Simulation summary

HSE06+D3 run on BiCdO₂I (space group Pnma) finished: computed band gap = 2.89 eV [experiment: BiCdO2I (alloy, I4/mmm): band gap = 2.52 eV (nanostructure, optical absorption edge)]
HSE06 hybrid DFT run on PtSnO₄ (space group I4/m) finished: computed band gap = 3.31 eV
r2SCANh run on LiBa₂Bi (space group Fm3̄m) finished: computed band gap = 0.00 eV
r2SCAN meta-GGA run on Bi2O3 (space group Pa-3) finished: computed band gap = 3.11 eV [experiment: Bi2O3 (phase not stated): band gap = 2.8 eV (n-type electrode)]
GW (G₀W₀@r2SCAN) run on Cd₂SiTe₄ (space group I4̄), start: r²SCAN finished: computed band gap = 2.10 eV
HSE06 hybrid DFT run on Cs2AuH2I (space group P4/mmm) finished: computed band gap = 3.13 eV
HSE06 hybrid DFT run on Cs₂AgVSe₄ (space group Fddd) finished: computed band gap = 2.01 eV
HSE06 hybrid DFT run on Hg₂W₃MoSe₆S₂ (space group P3̄m1) finished: computed band gap = 0.63 eV
r2SCAN+rVV10 run on CaPdO₃ (space group Cmcm) finished: computed band gap = 1.09 eV
G0W0 with spin-orbit coupling run on CdSiAs2 (space group P-42c) finished: computed band gap = 0.55 eV [experiment: CdSiAs2 (chalcopyrite, I-42d): band gap = 1.55 eV (at Γ)]
HSE06 hybrid DFT run on La₃Al₅O₁₂ garnet finished: computed band gap = 5.24 eV
HSE06 hybrid DFT run on La₃AgIn₂Se₈ (space group Pmc2₁) finished: computed band gap = 1.37 eV